Computed values

Calculations on ScGaN2 in R3m (on the lattice of ScInN2) with DFT-PBE yield a calculated VBM–CBM gap of 1.21 eV. Calculations on Cu3Se2Te in P3m1 (+3% equibiaxial strain in (0001)) with DFT-PBEsol yield an atomic volume of 21.1 Å³ per atom. Calculations on ordered InP0.2As0.8 in I-4 (+1% equibiaxial strain in (001)) with SevenNet-0 (machine-learned potential) yield an atomic volume of 29.1 Å³ per atom. Calculations on orthorhombic lanthanum dititanate in Cmc21 (-1.2% uniaxial deformation along [010]) with PBE+rVV10L yield a calculated minimum vertical band gap of 2.937 eV. As measured, unstrained La2Ti2O7 (monoclinic perovskite, P21) has a band gap of 3.8 eV. Calculations on Ti2NbVSi4 in Pmmm (-3% biaxial strain in the (001) plane) with DFT (r2SCAN) yield a density of states within about 0.2 eV of the Fermi energy of 0.555 states/eV per atom. Calculations on Ga2AlP3 in I-4m2 (under biaxial strain of -2.4% in the (001) plane, other dimensions fixed) with HSE06@PBE yield a calculated minimum vertical band gap of 2.583 eV. Calculations on FeNiSSe in Pmm2 (+1% biaxial strain in the (001) plane) with rev-vdW-DF2 yield an atomic volume of 17.4 Å³ per atom. Calculations on Fe2CoAu in P4/mmm with SevenNet-l3i5 (machine-learned potential) (remark: doubtful: it relaxed to a cell whose proportions differ from the given one's by over 8%) yield a heat of formation of 0.05 eV/atom. Calculations on AgCu2Al in F-43m with DFT-PBE yield an atomic volume of 14.0 Å³ per atom. With PBE+U, we obtain for sigma-Ni2P2O7 in P21/c (-2% biaxial strain in the (001) plane) (remark: not the ground state) a calculated VBM–CBM gap of 3.51 eV. Calculations on strontium titanate in R3m with r²SCANh yield a calculated VBM–CBM gap of 3.31 eV. Experimentally, SrTiO3 (cubic perovskite, Pm-3m) has a band gap of 3.3 eV (indirect, approximate). Calculations on YScInN3 in P-3m1 (+1% biaxial strain in the (0001) plane) with PET-OMAD-S (machine-learned potential) yield a total energy per atom referenced to zero strain of 2.940 meV/atom and a mean biaxial stress (tension positive) of 3.680 GPa. With PET-OMat-S (machine-learned potential), we obtain for SnSi6C7 in R3m (+3% equibiaxial strain in (0001)) an atomic volume of 11.9 Å³ per atom. Calculations on LuYCo4 in F-43m (+2% uniaxial strain along [110]) with PET-OMat-S (machine-learned potential) yield an atomic volume of 15.0 Å³ per atom. Calculations on ilmenite sodium niobate (+2% uniaxial deformation along [11-20]) with DFT-PBE yield a total energy per atom referenced to zero strain of 2.296 meV/atom and a uniaxial stress σ (positive in tension) of 2.776 GPa. With DFT-PBEsol, we obtain for CSiO4 in I41md an elastic stiffness c13 of 128.4 GPa, an elastic stiffness c33 of 187.7 GPa, an elastic stiffness c44 of 113.0 GPa, a Poisson's ratio (Hill) of 0.303, a polycrystalline P-wave velocity of 8.962 km/s and a speed of sound (shear waves, polycrystal) of 4.762 km/s. With DFT-PBEsol, we obtain for ordered Ga0.5Al0.5N in P3m1 (+2% equibiaxial strain in (0001)) a CBM effective mass of 0.22 m_e. With DFT-PBEsol, we obtain for PdAu in R-3m an atomic volume of 15.7 Å³ per atom. Calculations on ordered W0.25Mo0.75Te2 in Imm2 (-0.75% uniaxial deformation along [001]) with rVV10 yield a calculated minimum vertical band gap of 0.895 eV. Calculations on zinc-blende silicon carbide (+1% equibiaxial strain in (111)) with RPBE yield a calculated VBM–CBM gap of 1.41 eV. As measured, unstrained SiC (3C, F-43m) has a band gap of 2.2 eV (bulk). With revPBE, we obtain for hafnium oxide in P42/nmc (at 3 gigapascals) a calculated minimum vertical band gap of 4.899 eV. Experimentally, HfO2 (phase not stated) at ambient pressure has a smallest direct gap of 5.9 eV. With GFN1-xTB (tight binding), we obtain for ordered AlP0.875As0.125 in Cm an atomic volume of 21.4 Å³ per atom. With RPBE, we obtain for ordered In0.5Ga0.5N in Pmn21 (-1% uniaxial deformation along [010]) a calculated minimum vertical band gap of 0.514 eV. In the lab, In0.5Ga0.5N (alloy, wurtzite, P63mc) shows a band gap of 1.75 eV (film, 295 K, optical absorption). Calculations on GST124 in R-3m (+1.2% equibiaxial strain in (0001)) with DFT (r2SCAN) (remark: doubtful) yield a density of states within about 0.2 eV of the Fermi energy of 0.343 states/eV per atom.